Calculations on Hf2CSe (space group P6_3/mmc, #194) ((0001) in-plane biaxial strain of +1.6%) with GGA-PBEsol yield an average volume per atom of 16 A^3/atom.

Calculations on MgHg3S2Se2 (space group R3m, #160) with r²SCAN yield an average volume per atom of 27 A^3/atom.

With r²SCAN, we obtain for Ca3FeNb2O9 (space group P-3m1, #164) an average volume per atom of 12 A^3/atom.

Calculations on GaSc2N3 (space group Cmcm) (+1.5% biaxial strain in the (100) plane) with PET-OMAD-S+D3(BJ) (machine-learned potential) yield an average volume per atom of 12 A^3/atom.

Calculations on Ni2CuSn (space group Pmmn, #59) with GGA-PBEsol yield an average volume per atom of 13 A^3/atom. In the lab, Ni2CuSn (Fm-3m) shows a volume of 13.05 Å³/atom (diffraction).

With GGA-PBEsol, we obtain for NaBrF6 (space group R-3m, #166) (remark: doubtful) an average volume per atom of 16 A^3/atom.

With r2SCAN+D3(BJ), we obtain for C14H8AuP6O2 (space group P-1, #2) (P = 3 GPa) an average volume per atom of 11 A^3/atom.

With GGA-PBEsol, we obtain for Ge4Sn4S2Te5Se (space group P2/m, #10) ((001) in-plane biaxial strain of +3%) an average volume per atom of 27 A^3/atom.

With HISS, we obtain for Ta5W4Co (space group P4/mmm) an average volume per atom of 16 A^3/atom.

Calculations on Pb2CdSnSe2S2 (space group Pm, #6) ((100) in-plane biaxial strain of +0.8%) with GGA-PBEsol yield an average volume per atom of 25 A^3/atom.

Calculations on V4MoSi3C8 (space group P3m1, #156) with PET-OMat-S (machine-learned potential) yield an average volume per atom of 11 A^3/atom.

Calculations on Ti5Ni4Al (space group P4/mmm) with r2SCAN+rVV10 yield an average volume per atom of 14 A^3/atom.

Calculations on InV4NiSe8 (space group F-43m) with PET-OMat-S (machine-learned potential) yield an average volume per atom of 21 A^3/atom.

Calculations on infinite-layer SrCuO2 (space group P4/mmm) with HSE06 yield an average volume per atom of 13 A^3/atom.

Calculations on WMoSe6 (space group P3m1, #156) with r²SCAN yield an average volume per atom of 32 A^3/atom.

With PET-OMAD-S (machine-learned potential), we obtain for YSc3In2N6 (space group Amm2) (-3.6% biaxial strain in the (001) plane) an average volume per atom of 12 A^3/atom.